DFT results

- C$_7$Si (R3m, No. 160): DFT-PBEsol (remark: without LO-TO splitting) top zone-centre optical mode 1267 cm^-1
- InCdCaNaBr$_6$ (R3, No. 146): DFT-r2SCAN (remark: without LO-TO splitting) top zone-centre optical mode 191 cm^-1
- LiAsF$_6$ (Fm$\bar{3}$m, No. 225): PET-MAD-S 1.6 (machine-learned potential) (remark: without LO-TO splitting) top zone-centre optical mode 691 cm^-1; vs experiment: LiAsF6 (R-3): highest zone-centre phonon = 712 cm⁻¹ (powder, infrared absorption)
- intermetallic MoAu$_3$ (R$\bar{3}$m, No. 166): DFT-r2SCAN (remark: without LO-TO splitting) top zone-centre optical mode 196 cm^-1
- perovskite AlTi$_3$C, -1.2% biaxial strain in the (001) plane: DFT-HSE06 (remark: without LO-TO splitting) top zone-centre optical mode 757 cm^-1
- intermetallic MgNi$_2$Al (P4/mmm, No. 123), +2.25% uniaxial strain along [110], other dimensions held: HSE12s (remark: without LO-TO splitting) top zone-centre optical mode 314 cm^-1
- intermetallic NbCu$_2$Ag (P4/mmm, No. 123): PET-OMAD-S (machine-learned potential) (remark: without LO-TO splitting) top zone-centre optical mode 225 cm^-1
- Ti2Ta3 (C2/m): DFT-r2SCAN (remark: without LO-TO splitting) top zone-centre optical mode 218 cm^-1
- intermetallic Rh$_{10}$SnPb (C2/m, No. 12): DFT-r2SCAN (remark: without LO-TO splitting) top zone-centre optical mode 224 cm^-1
- cesium magnesium titanium telluride (Cs$_2$MgTiTe$_4$) (I$\bar{4}$2m, No. 121): PET-OMat-S (machine-learned potential) (remark: without LO-TO splitting) top zone-centre optical mode 275 cm^-1
- Si5C (P3m1), -1.6% biaxial strain in the (0001) plane: DFT-r2SCAN (remark: without LO-TO splitting) top zone-centre optical mode 734 cm^-1
- cadmium mercury telluride (CdHg$_3$Te$_4$) (I$\bar{4}$2m, No. 121), at 2 GPa: Stillinger-Weber (force field) (remark: without LO-TO splitting) top zone-centre optical mode 195 cm^-1
- PoO2 (Fm-3m), +2% biaxial strain in the (001) plane: PET-MAD-S 1.6+D3(BJ) (machine-learned potential) (remark: without LO-TO splitting) top zone-centre optical mode 469 cm^-1
- intermetallic VW (Fd$\bar{3}$m, No. 227), +1.5% biaxial strain in the (111) plane, other dimensions held: DFT-PBEsol (remark: without LO-TO splitting) top zone-centre optical mode 278 cm^-1
- intermetallic CoNiIr$_4$ (P4/mmm, No. 123): DFT-PBEsol (remark: without LO-TO splitting) top zone-centre optical mode 261 cm^-1
- Li3SbTe4 (I-42m): MACE-MPA-0 (machine-learned potential) (remark: without LO-TO splitting) top zone-centre optical mode 353 cm^-1